Calculated properties

Calculations on C5H5N3O (space group P-1) (P = 4 GPa) with MACE-MPA-0+D3(BJ) (machine-learned potential) yield a volume per atom of 8.4 Å^3/atom. Experimentally, C5H5N3O (P-1) at ambient pressure has a volume of 9.62 Å³/atom (122 K, diffraction).